DFT results

Calculations on monoclinic Zr$_{7}$NiSi$_{8}$ (#6) (cell parameters taken from Ti$_{7}$NiSi$_{8}$) with DFT (PBEsol) yield a calculated bandgap energy of 0.00 eV.
With r2SCAN+rVV10, we obtain for monoclinic Ti$_{3}$MoSi$_{4}$ (#6) a calculated bandgap energy of 0.00 eV.
With PBE+D3(BJ), we obtain for trigonal Al$_{4}$TeSe$_{2}$S (#156) (cell parameters taken from Ga$_{4}$TeSe$_{2}$S) a calculated bandgap energy of 0.86 eV.
With HSE06 hybrid DFT, we obtain for tetragonal Pb$_{5}$STe$_{4}$ (#139) (under biaxial strain of -1% in the (001) plane) a calculated bandgap energy of 0.61 eV.
Calculations on hexagonal SiGe (#187) (under biaxial strain of +1.6% in the (0001) plane) with PBE0 yield a calculated bandgap energy of 1.52 eV. Experimentally, Si0.5Ge0.5 (alloy, amorphous) has an optical gap of 1.45 eV (film, hydrogenated a-Si,Ge:H, about 50 at.% Ge, glow discharge, Tauc plot).
Calculations on hexagonal ScRe$_{6}$Ge$_{6}$ (#191) with DFT-LDA yield a calculated bandgap energy of 0.00 eV.
Calculations on zinc-blende InP (F-43m) with PBE0 yield a calculated bandgap energy of 1.90 eV. Measurements on it find a band gap of 1.34 eV (zinc blende, 300 K).
Calculations on tetragonal LaTi$_{2}$TaO$_{8}$ (#119) with B3LYP yield a calculated bandgap energy of 4.24 eV.
With PBEsol+D3(BJ), we obtain for Sb2S3 (R-3m) (remark: doubtful: the gap is so narrow that the bands may be crossed or inverted) a calculated bandgap energy of 0.13 eV. In the lab, Sb2S3 (orthorhombic, Pnma) shows a band gap of 1.72 eV (298 K, direct).
Calculations on rutile nickelous fluoride (#136) (under biaxial strain of -0.8% in the (001) plane) with HSE06 hybrid DFT yield a calculated bandgap energy of 6.00 eV. Experimentally, unstrained NiF2 (P42/mnm) has a band gap of 9.0 eV.
With DFT (PBEsol), we obtain for hexagonal Nb$_{4}$ZrC$_{2}$N$_{3}$ (#187) a calculated bandgap energy of 0.00 eV.
Calculations on TaWMo2 (P2/m) (-2% biaxial strain in the (001) plane) with DFT (PBE) yield a calculated bandgap energy of 0.00 eV.
Calculations on orthorhombic Nb$_{2}$AsP (#44) (ε = +1.5% along [001], all other strain components zero) with RPBE yield a calculated bandgap energy of 0.00 eV.
Calculations on monoclinic Rb$_{2}$K$_{3}$Cl$_{5}$ (#12) (ε$_{biax}$ = +2% in the (001) plane, all other strains zero) with PBE0@PBE yield a calculated bandgap energy of 7.04 eV.
With DFT (PBE), we obtain for rock-salt SiC (Fm-3m) (+1% biaxial strain in the (001) plane) a calculated bandgap energy of 0.00 eV. In experiments on unstrained SiC (4H, P63mc), the band gap is 3.2 eV (indirect).
With DFT (PBE), we obtain for rhombohedral Na$_{6}$PBi (#166) (under biaxial strain of +2.4% in the (0001) plane) a calculated bandgap energy of 0.00 eV.
Calculations on tetragonal cadmium orthosilicate (#139) with GW (G₀W₀@PBE) yield a calculated bandgap energy of 1.57 eV.
Calculations on anti-La2O3-type Mg$_{3}$Sb$_{2}$ with LDA (VWN) yield a calculated bandgap energy of 0.15 eV. Experiment gives Mg3Sb2 (P-3m1) a band gap of 0.82 eV (α, 298 K).
Calculations on monoclinic K$_{4}$LiInF$_{8}$ (#12) with DFT (PBE) yield a calculated bandgap energy of 4.08 eV.
Calculations on PbGeO2 (Cmc21) with DFT (PBE) yield a calculated bandgap energy of 1.61 eV.
With r2SCAN meta-GGA, we obtain for rhombohedral GaAlO$_{3}$ (#148) a calculated bandgap energy of 4.98 eV. As measured, GaAlO3 (alloy, R-3c) has a band gap of 6.45 eV (film, XPS energy-loss onset).
Calculations on L10-ordered IrMn (under biaxial strain of +1.2% in the (110) plane) with DFT (PBE) yield a calculated bandgap energy of 0.00 eV.
Calculations on In5Sb4Bi (R3m) (+0.8% biaxial strain in the (0001) plane) with DFT (PBEsol) yield a calculated bandgap energy of 0.00 eV.
Calculations on alpha-GeTe (R3m) with GW (G₀W₀@PBEsol) yield a calculated bandgap energy of 0.45 eV. Measurements on GeTe (R3m) find an optical gap of 0.8 eV (crystalline, approximate absorption edge, probably Burstein-shifted above the true gap).
Calculations on tetragonal Li$_{2}$PbAl (#123) with PBE+D3 yield a calculated bandgap energy of 0.00 eV.
With DFT (PBEsol), we obtain for Sn2CGe (Pmm2) (at 1.5 GPa) a calculated bandgap energy of 0.00 eV.
Calculations on monoclinic HfTaC$_{2}$ (#10) (ε = +3.6% along [100], all other strain components zero) with r2SCAN meta-GGA yield a calculated bandgap energy of 0.00 eV.
Calculations on trigonal BeCdHgSe$_{3}$ (#156) with HSE06 hybrid DFT yield a calculated bandgap energy of 1.16 eV.
Calculations on cubic dirubidium hexafluoromanganate with DFT (PBEsol) yield a calculated bandgap energy of 2.57 eV.
Calculations on Sn3Ge4Si5 (P3m1) (-1% biaxial strain in the (0001) plane) with DFT (PBEsol) yield a calculated bandgap energy of 0.00 eV.
With DFT (PBE), we obtain for Y2Si2O7 (P21/m) a calculated bandgap energy of 5.36 eV.
Calculations on rhombohedral Ga$_{8}$P$_{7}$As (#146) (under biaxial strain of +2% in the (0001) plane) with HSE06@PBE (remark: doubtful: the step to a band edge, which was taken from another method's bands, may not hold here) yield a calculated bandgap energy of 0.00 eV.